With DFT (LDA), we obtain for hexagonal Ga₃RuSc₃Ge₂ (space group P-62m) a density of states N(E) averaged over approximately EF ± 0.2 eV of 0.314 states/eV per atom.
Calculations on orthorhombic InCu₃BaS₄ (space group Ama2) with rSCAN (remark: doubtful: it includes the strain energy of another functional's geometry) yield a formation energy of -0.91 eV atom⁻¹.
With DFT-r2SCAN, we obtain for tetragonal BiLuO₄ (space group I4₁/a) (remark: doubtful) an orientationally averaged effective hole mass (harmonic average) of 1.608 m0.
With TM, we obtain for monoclinic Cd₃PbS₄ (space group Pm) (remark: doubtful: it relaxed to a cell whose proportions differ from the given one's by over 8%) a strong-absorption onset (α = 10 μm⁻¹) of 2.335 eV, a reflectance at 589 nm of 27.86 %, an index of refraction at 589 nm of 3.215, an extinction coefficient k at 589 nm of 0.241, an index of refraction at 193 nm of 1.934 and an extinction coefficient k at 193 nm of 1.883.
With PBE0, we obtain for MgAl10O16 (space group R3m) (-0.8% uniaxial strain along [1-100]) a calculated bandgap of 7.39 eV.
With DFT-r2SCAN, we obtain for rhombohedral Mn₂CdGeO₆ (space group R3) a formation energy of -1.86 eV atom⁻¹.
Calculations on Pb6HgSTe6 (space group R3m) with DFT-r2SCAN yield a formation energy of -0.44 eV atom⁻¹.
Calculations on tetragonal Al₂CoMn (space group P4/mmm) with PBEsol+SOC yield a density of states N(E) averaged over approximately EF ± 0.2 eV of 0.694 states/eV per atom, a max. atomic spin moment ms of 1.620 μB and a maximum on-site orbital magnetic moment (absolute value) of 0.021 μB.
Calculations on tetragonal Co₄Si (space group I4/m) (spins up-up-down) with DFT-PBEsol (remark: doubtful) yield a relative energy vs. the run started with all spins parallel of 21.51 meV per Co atom, a density of states N(E) averaged over approximately EF ± 0.4 eV of 1.589 states/eV per atom and a near-EF spin polarization of -0.57 %.
Calculations on monoclinic niobium ditelluride (+4.5% biaxial strain in the (010) plane, other dimensions held) with MS-B86bl yield a calculated bandgap of 0.00 eV. In the lab, unstrained NbTe2 (C2/m) shows a band gap of 0 eV (a metal, no gap).
With RPA@r²SCAN, we obtain for TiMo4 (space group C2/m) a formation energy of -0.07 eV atom⁻¹.
With r²SCAN+D3(BJ)-ATM, we obtain for triclinic C₃H₆Cl₆Si₃ (space group P-1) (at 1 GPa) (remark: doubtful) a conduction-band effective mass of 2.41 m0.
With CHGNet 0.3.0+D3(BJ) (machine-learned potential), we obtain for urea (CH₄N₂O) (at 2 GPa) a volume of 8.1 A^3/atom. When CH4N2O (P-421m) at ambient pressure is measured, the volume is 9.09 Å³/atom (60 K, diffraction).
With DFT-HSE06, we obtain for orthorhombic HgPb₂SSe₂ (space group Cmc2₁) a calculated bandgap of 1.37 eV.
With MS0, we obtain for cubic Fe₄MnTi (space group F-43m) (remark: doubtful: it includes the strain energy of another functional's geometry) a formation energy of -0.12 eV atom⁻¹.
Calculations on orthorhombic InMgRbTe₂ (space group Cmme) with AM05 yield a volume of 41.1 A^3/atom.
With DFT-PBEsol, we obtain for orthorhombic GeTiO₃ (space group Amm2) a formation energy of -2.28 eV atom⁻¹.
With EAM (force field), we obtain for tetragonal Ni₂Au₂Co (space group I4mm) a lowest zone-centre optic mode frequency (negative when imaginary) of 68.19 1/cm.
Calculations on rhombohedral ZnMg₅SSe₅ (space group R3) with GW (G0W0 from r²SCAN) yield a calculated lowest direct band-gap energy E_dir of 4.245 eV.
With DFT-r2SCAN, we obtain for MgGeO3 (space group P21/m) a conduction-band effective mass of 0.39 m0.
Calculations on tetragonal In₃Ir₄Fe (space group P4/mmm) (+2.4% biaxial strain in the (001) plane, other dimensions held) with DFT-PBEsol yield an average nearest-neighbor distance of 2.763 angstrom, a shortest center-to-vertex distance in the Ir coordination polyhedron of 2.732 angstrom and a distance from iridium to the furthest atom in its first coordination sphere of 3.055 angstrom.
Calculations on NiAs-type MgTe (space group P63/mmc) (+1% uniaxial strain along [1-100], other dimensions held) with DFT-HSE06 yield a conduction-band effective mass of 0.27 m0.
Calculations on cubic cesium nickel fluoride (space group Pm-3m) with PBE0 yield a net magnetic moment μ of 0.00 μB per atom. In the lab, CsNiF3 (phase not stated) shows a saturation moment per atom of 0.12 μB (4.2 K, not the form ordering near 2.7 K).
With rSCAN, we obtain for rhombohedral GaCuSi₂O₆ (space group R3) a conduction-band effective mass of 0.37 m0.